Calculated properties

At the r2SCAN level, ZrNiAl (space group P-62m) shows a solar-weighted absorptance of a planar surface of 42 %, a −ε_1/ε_2 at 532 nm of 0.07, a R at 532 nm of 59 % and a light transmittance τ_v of a layer of thickness 10 nm under daylight illumination of 17 %.
At the r2SCAN level, Ag3BeTeI3 (space group R3m) shows a total magnetic moment per atom of 0.00 μB/atom.
In the lab, CuAlO2 (rhombohedral delafossite, R-3m) shows a highest zone-centre phonon of 767.2 cm⁻¹ (Raman spectroscopy). According to r2SCAN, 2H-CuAlO2 (space group P63/mmc) (remark: without LO-TO splitting) has a highest-frequency Γ mode without LO–TO splitting of 862 cm⁻¹.
In experiments on SnO2 (rutile, P42/mnm), the band gap is 3.59 eV. At the r2SCAN level, pyrite-type SnO2 shows a theoretical bandgap of 1.59 eV.
According to r2SCAN, MoZn9 (space group P-3m1) has an average volume per atom of 14.2 Å³/atom.
According to PBEsol, from the optical spectrum, Ni2SiP (space group Pmn21) (wavelength: 633, thickness: 10) has an intraband plasma energy ħω_p of 4.89 eV.
According to HSE06+D3, ZrBr2Cl2 (space group P2/c) has an average volume per atom of 29.4 Å³/atom.
At the r2SCAN+D4 level, LiNbCl6 (space group R-3) shows an average volume per atom of 23.4 Å³/atom.
According to r2SCAN, Th2GeON (space group I-4m2) has a theoretical bandgap of 0.00 eV.
At the r2SCAN+rVV10 level, W2O2BrCl3 (space group Cm) shows a smallest eigenvalue of the plasma frequency tensor of 0.47 eV, a solar-weighted absorptance of a planar surface of 60 %, a −ε_1/ε_2 at 633 nm of 0.00 and a R at 633 nm of 39 %.
According to PBEsol, hexagonal MgB2 has a square-wire resistivity ρ (w = 8 nm, T = 300 K) of 16.4 micro-ohm cm.
According to derived from perturbation theory for the dielectric response (r2SCAN), hexagonal GeSb2Te4 has a greatest of the three principal refractive indices of 7.06 and an average Born effective charge of Sb of 7.67 e.
According to phonons alone in r2SCAN, at 300 K, La2H5 (space group P4/mmm) has a mean free path of conduction electrons at 300 K with the r2SCAN meta-GGA of 6.3 nm.
According to r2SCAN+rVV10, Li2CuP (space group F-43m) has a total magnetic moment per atom of 0.00 μB/atom.
At the r2SCAN level, LaPtP (space group P63/mmc) shows an average volume per atom of 21.2 Å³/atom.
At the r2SCAN level, Ga3Al (space group Cm) shows a total magnetic moment per atom of 0.00 μB/atom.